DFT results

Compound & Symmetry & Functional & Remark & Calculated band gap E$_g$ [eV] & lab value \\
\hline
Ca3 Ga2 N4 & No. 15 & evGW0 & - & 3.59 & - \\
Al1 K2 O3 Rb1 & No. 12 & DFT-HSE06 & - & 4.49 & - \\
cesium lead trichloride & No. 63 & DFT-HSE06 & - & 4.03 & - \\
sodium hydrogen fluoride & No. 166 & DFT-HSE06 & - & 9.08 & - \\
Er5Si2Sb2 & Cmce & DFT (LDA) & 4f levels left out & 0.00 & - \\
Cu1 F4 Ni1 & No. 109 & r2SCAN+U & - & 0.90 & - \\
Cs3 O3 Sc1 & No. 12 & DFT-HSE06 & - & 4.14 & - \\
CaAl2S4 & I-4 & an optimally tuned hybrid & - & 6.11 & CaAl2S4 (Fddd): optical gap = 4.83 eV (at 13 K, by optical absorption, on a single crystal) \\